DFT results

Formula  Space group  System  Method  Remark  Result  measured
O8 Sn7 Zn1  Cm, no. 8  -  rev-vdW-DF2  -  electron effective mass 0.48 m_e  -
Al3 Ga1 In2 N6  Cm, no. 8  -  PBE0@PBE  -  calculated bandgap energy 3.26 eV  -
N3 Ru1 V1 Zr1  P6̄, no. 174  -  PET-OMat-S (machine-learned potential)  -  wavenumber of the lowest-lying optical phonon at the Brillouin zone centre (negative if imaginary) 107.7 1/cm  -
VO2  I4/mmm  -  PBEsol  -  total magnetic moment per atom 0.32 μ_B/atom  -
Co3 Ni2 Si10  I4/mmm, no. 139  -  MACE-MPA-0 (machine-learned potential)  -  average volume per atom 13.1 Å³ per atom  -
As5 Ga3 In3 Sb1  Pm, no. 6  -  PBE  -  shortest Ga nearest-neighbour distance 2.502 angstrom; longest Ga–X distance (X = first-shell neighbor) 2.638 angstrom  -
Sc4GaN5  C2/m  -  PET-OMAD-S (machine-learned potential)  without LO-TO splitting  highest Γ-point phonon frequency 626 1/cm  -
La2ZrN2S2  P-6m2  -  r2SCAN  -  a-axis length 3.714 angstrom; lattice constant c 12.07 angstrom; ρ 5.310 g/cc; mean nearest-neighbour distance 2.510 angstrom  -
Hf2 Nb1 Sc1  Pmm2, no. 25  -  r2SCAN  -  D(E) averaged from about 0.2 eV below to about 0.2 eV above EF 0.795 states/eV per atom; average Fermi velocity 3.282 10⁵ m/s  -
K2Sn2PSb  P3m1  -  PBE  doubtful: the gap is so narrow that the bands may be inverted  mh* (harmonic average over directions) 0.220 m_e  -
Bi2SeTe2  -  sheet, +1% uniaxial strain in its plane, at right angles to a shortest lattice vector  CHGNet 0.3.0+D3(BJ) (machine-learned potential)  -  ΔE vs. the undeformed cell 0.061 meV atom⁻¹; 2D uniaxial stress σ (positive in tension) 0.066 N/m  -
Nb1 Re1 S4  -  nanosheet, biaxial strain ε∥ = +0.8%  r2SCAN  -  calculated Eg^dir 1.573 eV  -
Ba1 Ca1 O6 Zr2  Cmmm, no. 65  -  r2SCAN  -  calculated Eg^dir 3.891 eV  -
Cu2AlGaO4  P-3m1  -1% biaxial strain in the (0001) plane  MACE-MPA-0 (machine-learned potential)  -  average volume per atom 10.7 Å³ per atom  -
Cd5 Hg1 S3 Te3  P3m1, no. 156  (112̄0)-plane biaxial strain: -1%  r2SCAN  -  calculated bandgap energy 0.00 eV  -
Fe2 O3  R3̄c, no. 167  uniaxial [0001] strain of -2%  rigid-ion Morse (force field)  -  ΔE vs. the undeformed cell 3.015 meV atom⁻¹; uniaxial stress σ (positive in tension) -5.014 GPa  -
ordered Sc₀.₅Ga₀.₅N  R3̄m, no. 166  at the lattice parameters of ScInN₂  r2SCAN+rVV10  -  calculated Eg^dir 1.572 eV  -
Ga3 In1 Mg2 O8  R3̄m, no. 166  (0001)-plane biaxial strain: -1.6%  r2SCAN  doubtful  mh* (harmonic average over directions) 1.507 m_e  -
ordered Pt₂Ge₀.₅Si₀.₅  Pmmn, no. 59  at the lattice parameters of Ni₄GeSi  r2SCAN  -  D(E) averaged from about 0.4 eV below to about 0.4 eV above EF 0.325 states/eV per atom  -
WMoCo6  P4/mmm  -  PET-OMat-S (machine-learned potential)  -  enthalpy of formation -0.03 eV per atom  -
Ag3Au3Sn2  R-3m  -  r2SCAN  -  average volume per atom 19.2 Å³ per atom  -
alpha-LiAlO2  R-3m  +1% biaxial strain in the (0001) plane  rigid-ion Morse (force field)  -  average volume per atom 8.1 Å³ per atom  unstrained LiAlO2 (P41212): volume 10.52 Å³/atom (diffraction)
In3GaO6  R3  +2% biaxial strain in the (0001) plane, other dimensions held  PBEsol  -  mean nearest-neighbour distance 2.081 angstrom; shortest O nearest-neighbour distance 2.003 angstrom; longest O–X distance (X = first-shell neighbor) 2.312 angstrom  -
Ba3 S6 W1  Fm3̄m, no. 225  -  rSCAN  doubtful: it includes the strain energy of another functional's geometry  enthalpy of formation -1.47 eV per atom  -
Ba1 O6 Sr1 Ti2  P4mm, no. 99  (001)-plane biaxial strain: -1.5%  PBEsol  -  a-axis length 3.870 angstrom; lattice constant c 8.074 angstrom; ρ 5.722 g/cc; mean nearest-neighbour distance 2.057 angstrom; shortest Sr nearest-neighbour distance 2.667 angstrom; longest Sr–X distance (X = first-shell neighbor) 2.840 angstrom  -
ordered Mg₀.₅Zn₀.₅O  C2/m, no. 12  -  HSE06@PBE  -  calculated bandgap energy 3.79 eV  Mg0.5Zn0.5O (alloy): band gap 4.5 eV (film)
Al2GaNAs2  Immm  at 2 GPa  PBEsol  -  average volume per atom 14.5 Å³ per atom  -
Rb2 Te1  P6₃/mmc, no. 194  pressure: 3 GPa  LDA  -  a-axis length 5.716 angstrom; lattice constant c 7.132 angstrom; ρ 4.913 g/cc; mean nearest-neighbour distance 3.389 angstrom; shortest Te nearest-neighbour distance 3.300 angstrom; longest Te–X distance (X = first-shell neighbor) 3.751 angstrom  Rb2 Te1 (phase not stated) at ambient pressure: density 3.62 g/cm³ (pycnometric)
zinc-blende GaP  -  (110)-plane biaxial strain: +1%  PW91  -  electron effective mass 0.09 m_e  GaP (F-43m): electron mass 0.25 m_e (n-type, cyclotron mass, B along [100], pulsed-field cyclotron resonance)
Ag2 Ba1 Se2  I4/mmm, no. 139  -  LDA  -  calculated bandgap energy 0.43 eV  -
KNaNiF4  Fmm2  -1% biaxial strain in the (001) plane  CHGNet 0.3.0 (machine-learned potential)  -  average volume per atom 14.4 Å³ per atom  -
cuprite Cu₂O  -  -  WC  -  average volume per atom 12.7 Å³ per atom  volume 12.97 Å³/atom (diffraction)